First-principles data

Q: What does r²SCAN+rVV10 give for LaNa₃S₃ (Pm3̄m, no. 221)?
A: The volume is 26.9 Å³/atom.

Q: What does DFT (r2SCAN) give for Zr4Au3Al9 (R32)?
A: The magnetic moment is 0.00 μB/atom.

Task: estimate the DFT (PBE) result for MnNiP (Pnma).
Answer: formation energy -0.55 eV/atom

Experimentally, CrSbS3 (Pnma) has a band gap of 0.9 eV (resistivity against temperature).
Q: What does hybrid DFT (HSE06) give for chromium antimony trisulfide (CrSbS₃) (Pnma, no. 62)?
A: The calculated band gap is 1.71 eV.

Task: estimate the DFT (r2SCAN) result for TlAu₅K₃ (Imma, no. 74).
Answer: magnetic moment 0.00 μB/atom

Q: What does r²SCAN+rVV10 give for HgTa₈Se (P4/nmm, no. 129)?
A: The volume is 18.4 Å³/atom.

Q: What does DFT (r2SCAN) give for Pt₃MgB (P6̄2m, no. 189)?
A: The volume is 14.2 Å³/atom.

Q: What does DFT (r2SCAN) give for CdCu₂Gd₂ (P4/mbm, no. 127)?
A: The calculated band gap is 0.00 eV.